Compound & Symmetry & Case & experiment & Method & Result \\
\hline
rock salt YBi & No. 225 & - & formation enthalpy -44 kcal/mol (NaCl type) & r²SCAN+rVV10 & ΔHf -1.14 eV/atom \\
Al1 Mg1 N8 Zr6 & No. 156 & - & - & DFT-PBEsol & ΔHf -1.73 eV/atom \\
Nb4 Ti1 W2 Zn1 & No. 99 & spin-orbit: if heavy & - & Eliashberg theory (on r²SCAN's linear response, with PBEsol's spin-orbit correction) & Tc (isotropic Migdal–Eliashberg) 4.3 K; anisotropic Eliashberg Tc (r2SCAN, with any spin-orbit correction) 4.6 K; electron-phonon interaction constant λ 0.72; r2SCAN logarithmically averaged phonon energy ħω_log, with the spin-orbit coupling correction if any 14.4 meV; Sommerfeld coefficient γ (r2SCAN, SOC-corrected where applicable) 29.92 mJ/(mol K²); r2SCAN London penetration depth λL in the clean limit, including any SOC correction 55 nm \\
Gd2 O3 & No. 12 & - & Gd2 O3 (Ia-3): band gap 5.2 eV & DFT-HSE06 & theoretical direct band gap 5.34 eV; theoretical E_gap with SO coupling 5.30 eV \\
Ca2Hf5O12 & P1 & - & - & DFT-HSE06 & theoretical direct band gap 6.36 eV; theoretical E_gap with SO coupling 6.25 eV; crystallographic density Dx 8.19 g/cc; energy above the convex hull of competing phases 18 meV/atom \\
Ba1 Ni1 O2 & No. 63 & temperature: 300 & - & derived from AMSET without the carriers' screening of phonons (r²SCAN's bands fitted to HSE06's, with spin-orbit coupling), and from the phonons' Boltzmann equation (r²SCAN+U) & peak p-type ZT at 600 K with the lattice thermal conductivity scaled from 300 K 0.060 \\
Sc5S4Cl2 & R-3m & - & - & DFT-r2SCAN & elastic shear modulus 22 GPa; E 55 GPa \\
Ca1 Co2 Si2 & No. 139 & - & - & DFT-r2SCAN & electron-phonon resistivity at 300 K along the direction of highest conductivity 8.40 micro-ohm cm; ratio of the resistivity along the least conductive direction to that along the most conductive 1.68; ρph(77 K) from Ziman's formula with r2SCAN 1.06 micro-ohm cm; phonon-limited (1/ρ)(dρ/dT) at T = 300 K from r2SCAN 0.406 % per K; Drude mean free time of electrons at 300 K from the r2SCAN functional 25.0 fs; r2SCAN plasma frequency 4.12 eV \\
O2 Si1 & No. 169 & - & O2 Si1 (amorphous): electronic permittivity 2.25 & DFT-r2SCAN & optical permittivity ε_opt 2.13; frequency of the softest optical mode at the Brillouin-zone center 21 cm-1; highest phonon frequency at Γ with the non-analytical term correction 1294 cm-1 \\
Ag1 Ge1 Sb1 Se3 & No. 14 & - & - & DFT-r2SCAN & crystallographic density Dx 5.67 g/cc; energy above the convex hull of competing phases 53 meV/atom; cohesion energy 3.01 eV/atom \\
B3 C5 Li4 & No. 35 & - & - & DFT-r2SCAN & total magnetic moment per atom 0.00 μB per atom \\
Ba1 Br3 Cl11 W6 & No. 159 & (11-20) facet & - & DFT-r2SCAN & E_surf 0.19 J/m2 \\
NbC6 & R-3m & - & - & DFT-r2SCAN & max. atomic moment 0.65 μ_B; saturation magnetisation μ_0M_s 0.00 T; magnitude of the spin polarisation P at the Fermi energy 0.00 %; E(lowest non-FM order) − E(FM) -7 meV per magnetic atom \\
As2 Ga3 Na1 Se2 Zn1 & No. 156 & - & - & DFT-r2SCAN & ΔHf -0.67 eV/atom \\
V2Au3N & P-3m1 & (0001) surface & - & DFT-PBEsol & E_surf 0.99 J/m2 \\
KGe2AsTe & P42 & - & - & DFT-r2SCAN & total magnetic moment per atom 0.00 μB per atom \\
B1 Mo2 & No. 87 & (103) facet & - & DFT-r2SCAN & work function 4.32 eV \\
Cs4 Sb10 Sn6 Zn7 & No. 161 & - & - & DFT-HSE06 & average volume per atom 31.5 Å³ per atom \\
S1 Te5 & No. 5 & - & - & DFT-HSE06 & theoretical Eg 0.90 eV \\
Li2Cu5S5 & R-3m & - & - & DFT-r2SCAN & average volume per atom 15.6 Å³ per atom \\
Al2 C1 Ga1 & No. 164 & - & - & DFT-r2SCAN & elastic shear modulus 51 GPa; E 132 GPa \\
B2 W0.5Mo0.5 & - & (111) facet & - & DFT-r2SCAN & E_surf 3.55 J/m2 \\
SrMoO4 & P21/c & temperature: 300 & SrMoO4 (I41/a): thermal conductivity 4.16 W/(m K) (along c, 295 K, quoted from Flournoy and Brixner 1965) & r²SCAN+U & c-axis lattice thermal conductivity at 300 K from the Boltzmann transport equation with r2SCAN+U 1.28 W/(m K) \\
I14 Ni1 Pt6 & No. 64 & - & - & DFT-r2SCAN & ΔHf -0.17 eV/atom \\
bixbyite In2O3 & - & - & - & r²SCAN with the gap of HSE06, with independent particles & extinction coefficient κ of the film at a wavelength of 248 nm 0.38; film refractive index at 248 nm 2.16 \\
Au3 Cu3 Nb2 Se8 & No. 160 & temperature: 300 & - & Boltzmann equation in PET-MAD, on a structure that the potential relaxed and DFT didn't & avg. phonon linewidth/frequency (300 K, BTE, ML potential) 8.13 % \\
F4 N2 O2 Zn1 & No. 59 & (001) facet & - & r²SCAN+rVV10 & E_surf 0.35 J/m2 \\
Ge1 N2 Zr3 & No. 194 & (10-10) facet & - & DFT-r2SCAN & work function 2.96 eV \\
Na6Mg3As4S12 & F-43c & no spin & - & DFT-HSE06 & average volume per atom 30.6 Å³ per atom \\
CdAl2S4 & Imma & - & CdAl2S4 (I-4): bulk modulus 44.6 GPa (powder, high-pressure X-ray diffraction) & PBEsol, Reuss's bound at 300 K & Reuss-averaged bulk modulus at 300 K (PBEsol) 29.2 GPa \\
Bi1 Sb1 Se1 Te2 & No. 160 & - & - & DFT-r2SCAN & average volume per atom 33.4 Å³ per atom \\
P1 Sb1 Sn1 Zn1 & No. 9 & - & - & r²SCAN+rVV10 & incompressibility 61 GPa \\